Within DFT (PBE), Ge substituting for Al (site 2 of 3) in In3Al3PAs5 [P3m1] (1 in 9) is found to have a lattice constant a of 4.191 Å, a lattice constant c of 20.63 Å, a mean distance from the doped site to its 4 nearest neighbours of 2.580 Å and a change in volume per atom of 1.004 %. Within HSE06 hybrid DFT, CdPbSeTe [R3m, no. 160] is found to have a calculated band gap of 0.6 eV. Ta substituting for Mo (Ta$_{\mathrm{Mo}}$) (next to 6 Mo and 2 W) in ordered W$_{0.2}$Mo$_{0.8}$ [C2/m, no. 12] (with 12.5% tantalum) was studied in DFT (PBE), where its density of states within about 0.4 eV of the Fermi level equals 0.541 states/eV per atom. Within PBE+D3(BJ), a 2D form of ordered W$_{0.5}$Mo$_{0.5}$Se$_{2}$ [C2/m, no. 12] (3 ML) is found to have a calculated band gap of 1.0 eV. In experiments on W0.5Mo0.5Se2 (monolayer, P63/mmc), the optical gap is 1.65 eV (monolayer, 12 K, photoluminescence).